SOGGA predicts that monoclinic Ga3LaN6Y2 (space group #5) (remark: doubtful) has a hole mass (harmonic mean over directions) of 1.714 m_e.
r2SCAN predicts that Pt3Pd7 (space group P-1) has a density of states within about 0.4 eV of the Fermi level of 1.593 states/eV per atom.
PBEsol predicts that a neutral Se vacancy (next to 1 Cr, 2 Ti and 1 V) in CrTiVSe4 (space group P1) (35-atom cell, from the pure elements) (remark: doubtful: it relaxed to a cell whose proportions differ from the given one's by over 8%) has a formation energy of 3.4 eV.
PBEsol predicts that Pd substituting for In in Ti2InN (space group P63/mmc) (1 in 8) has a substitution energy of -0.4 eV.
r²SCAN+D3(BJ)-ATM predicts that Sr incorporated on the Zr sublattice (SrZr) in c-N4Zr3 (space group #220) (1 in 12) has a calculated widest gap near the Fermi level of 1.156 eV and a calculated gap between filled and empty levels of 0.000 eV. Experimentally, undoped N4Zr3 (cubic (c-N4Zr3), I-43d) has a band gap of 1.6 eV.
SG4 gives Cu6HfZr2As6 (space group P-31m) a calculated band gap of 0.0 eV.
r2SCAN predicts that a film, in (100) orientation, of GePtSi2Zr2 (about 8 Å thick (on the ordered crystal's own axes), with Ti for the outermost Ge) (remark: doubtful) has a work function of 3.9 eV.
PBEsol gives a neutral Ir-site vacancy (VIr) in tetragonal Cr5Ir (space group #123) (24-atom cell, Cr-rich) (remark: doubtful) a formation energy of 2.3 eV.
r²SCAN-L predicts that Hf incorporated on the Bi sublattice (HfBi) (site 1 of 3) in monoclinic Bi3InSe6 (space group #8) (1 in 9) has a calculated widest gap near the Fermi level of 0.654 eV and a calculated gap between filled and empty levels of 0.000 eV. As measured, Bi1.5In0.5Se3 (alloy, R-3m) has a band gap of 0.6 eV (film, optical).
HSE06 gives a neutral Ti vacancy (site 2 of 2) in HfTi4C5 (space group R-3m) (40-atom cell) a density of states within about 0.4 eV of the Fermi level of 0.199 states/eV per atom.
HSE06 gives neutral Bi on the Pd site (BiPd) (site 5 of 5) in tetragonal AuBiPd14 (space group #123) (32-atom cell, from the pure elements) (remark: doubtful: it includes the strain energy of another functional's geometry) a formation energy of -1.5 eV.
HSE06 predicts that S incorporated on the Sb sublattice (SSb) (next to 1 In and 5 Sn) in tetragonal InSb3Sn2 (space group #139) (1 in 15) (remark: doubtful: it includes the strain energy of another functional's geometry) has a substitution energy of -0.6 eV.
PET-OMat-S (machine-learned potential) predicts that the (110) surface of Mg4Au3Ga (space group P4/mmm) (4.6 Å film) has a surface energy of 0.7 J/m².
r²SCAN+SOC gives Sn substituting for As in La6As2P3Se (space group P-1) (1 in 6) (remark: doubtful: the average over energy may be far from the value at the Fermi level itself, and can even change the other way) a density of states within about 0.4 eV of the Fermi level of 0.210 states/eV per atom.
r2SCAN predicts that the (100) surface of CuIn2AsS2 (space group I-4m2) (6.1 Å film) (remark: doubtful) has a work function of 4.6 eV.
HSE06 predicts that Zr substituting for Nb (site 3 of 3) in CaNb3O8 (space group P1) (1 in 9) has a density of states within about 0.4 eV of the Fermi level of 0.124 states/eV per atom.
r2SCAN gives La substituting for Ta in Ba2BiTaO6 (space group R-3) (1 in 4) (remark: doubtful) a net spin moment of the cell of 2 μB.
TPSSh predicts that neutral Te on the Se site (TeSe) in trigonal Ag2SeSrTe (space group #156) (30-atom cell) has a calculated widest gap near the Fermi level of 1.116 eV and a calculated gap between filled and empty levels of 1.116 eV.
HSE06 predicts that a (010)-oriented monoclinic BrHNa2O surface (space group #11) (3.7 Å film) has a surface energy of 0.2 J/m².
MACE-MPA-0 (machine-learned potential) predicts that monoclinic InPRb (space group #12) has a volume of 30 Å³ per atom.
r2SCAN predicts that Ge incorporated on the Ga sublattice (GeGa) (site 2 of 2) in rhombohedral AlAs5B2Ga2 (space group #160) (1 in 6) has a substitution energy of 1.6 eV.
PBEsol predicts that In substituting for Ga in Y5Ru2Ga (space group Fmmm) (1 in 4) has a substitution energy of 0.1 eV.
WC predicts that a (110)-oriented tetragonal AgY3Zn2 surface (space group #123) (5.0 Å film) has a density of states within about 0.2 eV of the Fermi level of 1.354 states/eV per atom.
rVV10 gives an ultrathin sheet of tetragonal NbSeTi (space group #129) (1 layer) a cleavage energy of 0.6 J/m².
r2SCAN gives neutral Si on the Co site (SiCo) (5-fold site) in monoclinic Co3Si5Zr2 (space group #15) (40-atom cell) a mean outward shift of the defect site's first shell of neighbours of 0.152 Å and a largest shift of a host atom of 0.219 Å.
HSE06 gives neutral Sn on the Sc site (SnSc) in trigonal OSc6Sn2 (space group #164) (27-atom cell) a density of states within about 0.4 eV of the Fermi level of 0.728 states/eV per atom.
r2SCAN predicts that Mg incorporated on the In sublattice (MgIn) in cubic AuCu4In (space group #216) (1 in 4) has a density of states within about 0.4 eV of the Fermi level of 0.325 states/eV per atom.
r2SCAN gives a neutral Y-site vacancy (VY) in tetragonal AlMgNY2 (space group #123) (30-atom cell, from the pure elements) a formation energy of 3.9 eV.
rev-vdW-DF2 predicts that a neutral Li interstitial in CaB2NbO6 (space group R-3) (40-atom cell, from the pure elements) (remark: doubtful: it includes the strain energy of another functional's geometry) has a formation energy of 0.7 eV.
r²SCAN+rVV10 predicts that Co substituting for B in SrB2PtO6 (space group R-3) (1 in 8) has a calculated widest gap near the Fermi level of 1.184 eV and a calculated gap between filled and empty levels of 1.184 eV.
PBEsol gives rhombohedral Cs3K3S2Se3Te (space group #146) (remark: doubtful) a hole mass (harmonic mean over directions) of 2.814 m_e.
HSE06 gives monoclinic As3BiSe6 (space group #11) a calculated smallest direct gap of 1.239 eV and a hole mass (harmonic mean over directions) of 0.518 m_e.